Computed values

Crystal  Space group  System  Theory  Remark  Result  experiment
CrN2  P63/mmc  -  B3LYP  -  atomic volume 7.9 Å³ per atom  -
Fe7 Rh1 Si4 V4  P$\bar{4}$3m  fixed Mn$_{4}$Fe$_{7}$RhSi$_{4}$ cell  DFT (LDA)  -  density of states N(E) averaged over approximately E$_{F}$ ± 0.4 eV 1.089 states/eV per atom; spin polarization P close to the Fermi level 37.91 %; maximum atom-resolved spin moment 0.681 μ_B  -
Hf3TaSn2  P-3m1  -  DFT-PBEsol  -  lowest zone-centre optic mode frequency (negative when imaginary) 65.79 cm^-1  -
Cu1 Mg1 O2  I4mm  -  rev-vdW-DF2  -  formation enthalpy -1.56 eV/atom  -
FeCo4Cu3  Pmmm  -  PBEsol+DMFT  -  long-time d-shell moment in the paramagnet (maximum over sites) 2.191 μ_B; largest instantaneous d-shell magnetic moment 2.550 μ_B  -
Ca1 O6 Pb1 Ti2  Amm2  -  DFT-r2SCAN  -  formation enthalpy -3.00 eV/atom  -
Cl2 Pb1 S1 Sr1  P2/m  -  DFT-PBEsol  doubtful: it includes the strain energy of another functional's geometry  formation enthalpy -1.65 eV/atom  -
Cd2 Pt1 S1 Se2  P$\bar{3}$m1  -  PET-OMAD-S (machine-learned potential)  -  lowest zone-centre optic mode frequency (negative when imaginary) 55.70 cm^-1  -
Pt2MnGa  Fm-3m  -  DFT-PBEsol  -  density of states N(E) averaged over approximately E$_{F}$ ± 0.2 eV 0.512 states/eV per atom; average v$_{F}$ 6.113 10⁵ m/s; spin polarization P close to the Fermi level -17.85 %; maximum atom-resolved spin moment 3.671 μ_B  -
lead selenide  P6$_{3}$mc  -  OFR2  doubtful: the gap is so narrow that the bands may be crossed or inverted  theoretical electronic band gap 0.12 eV  PbSe (Fm-3m): band gap = 0.28 eV (direct)
C1 Ge3 Si6  R3m  -  mBEEF  doubtful: it includes the strain energy of another functional's geometry  formation enthalpy 0.23 eV/atom  -
C$_{10}$H$_{10}$O$_{4}$S$_{2}$  P$\bar{1}$  -  r2SCAN+rVV10  -  m$_{e}$* 1.69 m_e  -
Al1 Ca8 Cd1 Hg6  Cmmm  -  vdW-DF-C09  -  density of states N(E) averaged over approximately E$_{F}$ ± 0.4 eV 0.590 states/eV per atom  -
Cu3 Li1 Te4 Zr1  P$\bar{4}$3m  -  PET-OMat-S (machine-learned potential)  -  isotropic shear modulus μ (Hill approximation) 12.17 GPa; Young's modulus (Voigt–Reuss–Hill average) 32.94 GPa; stiffness matrix element C11 58.56 GPa; stiffness matrix element C12 26.77 GPa; stiffness matrix element C44 10.17 GPa; Poisson's ratio (Voigt–Reuss–Hill average) 0.353  -
As4 Be1 Pb2 Zn1  C2  -  PET-MAD-S 1.6 (machine-learned potential)  -  E − E(I$\bar{4}$2m ordering) -5.501 meV atom⁻¹  -
ordered ZrS$_{0.25}$Se$_{1.5}$Te$_{0.25}$  P3m1  -  HSE06+D3(BJ)  -  formation enthalpy -1.52 eV/atom  -
Sc2Pb  P4/nmm  -  DFT-HSE06  doubtful: it includes the strain energy of another functional's geometry  formation enthalpy -0.54 eV/atom  -
zeta-Ta4C3  R-3m  -  SevenNet-l3i5 (machine-learned potential)  -  stiffness matrix element C44 118.5 GPa; Poisson's ratio (Voigt–Reuss–Hill average) 0.317; polycrystalline longitudinal elastic wave velocity v$_{l}$ 5.458 km s⁻¹; polycrystalline transverse sound velocity 2.828 km s⁻¹; Debye temperature from elastic wave velocities 406.8 K  -
ordered Zn$_{0.5}$Hg$_{0.5}$S$_{0.25}$Se$_{0.5}$Te$_{0.25}$  Amm2  fixed Zn$_{2}$Cd$_{2}$SSe$_{2}$Te cell  DFT-HSE06  -  theoretical electronic band gap 0.69 eV  -
C$_{20}$H$_{13}$Br$_{2}$Sb  P$\bar{1}$  -  rVV10  doubtful: it relaxed to a cell whose proportions differ from the given one's by over 8%  lowest zone-centre optic mode frequency (negative when imaginary) 24.69 cm^-1  -
CrGaSe3  P21/m  no spin  DFT-HSE06  doubtful: it includes the strain energy of another functional's geometry  total energy with respect to the ferromagnetically initialized calculation 2615 meV per Cr atom  -
Ge2 Mn6 Sn4 Y1  P6/mmm  -  DFT-PBE  -  net spin moment 0.98 μB/atom  saturation moment per atom = 0.9846 μB (hexagonal, Ge on 2c, single crystal, 1.8 K, DC magnetization)
weberite-type Ag$_{2}$Te$_{2}$O$_{7}$  -  -0.75% equibiaxial strain in (001)  DFT-PBEsol  -  atomic volume 12.8 Å³ per atom  -
C8H7SbSe2  P21  -  r2SCAN+D3(BJ)  -  volumetric mass density 2.551 g/cm3; ⟨d$_{NN}$⟩ 1.268 Å; unit cell dimension a 4.524 Å; b 8.743 Å; lattice constant c 12.73 Å; β angle of the conventional unit cell 98.17 °  -
Pd3 Se4  C2/m  -1.5% uniaxial strain parallel to [100]  DFT-r2SCAN  -  density of states N(E) averaged over approximately E$_{F}$ ± 0.2 eV 0.449 states/eV per atom  -
Ge3 Ru2  R$\bar{3}$c  +1% equibiaxial strain in (10$\bar{1}$0)  PBEsol+DMFT  -  long-time d-shell moment in the paramagnet (maximum over sites) 0.000 μ_B; largest instantaneous d-shell magnetic moment 1.422 μ_B  -
RhPtCuAl3  Pmm2  -  PET-OMat-S (machine-learned potential)  -  lowest zone-centre optic mode frequency (negative when imaginary) -143.7 cm^-1  -
Pd4Ag5  C2/m  +1.5% biaxial strain in the (001) plane  MS0  -  theoretical electronic band gap 0.00 eV  -
Ge4Si3C  R3m  -3% biaxial strain in the (11-20) plane  DFT-PBEsol  -  atomic volume 18.1 Å³ per atom  -
AuAgF6  R-3  -  SevenNet-l3i5+D3(BJ) (machine-learned potential)  -  atomic volume 15.2 Å³ per atom  -
Ba1 Br1 O6 Rh1  P312  fixed BaRhO$_{6}$I cell  DFT-PBEsol  -  stiffness matrix element C44 31.17 GPa; Poisson's ratio (Voigt–Reuss–Hill average) 0.272; polycrystalline longitudinal elastic wave velocity v$_{l}$ 4.927 km s⁻¹; polycrystalline transverse sound velocity 2.757 km s⁻¹; Debye temperature from elastic wave velocities 366.1 K  -
Ge1 Mn1 Rh1 Zr1  F$\bar{4}$3m  -  DFT-HSE06  -  atomic volume 14.6 Å³ per atom  -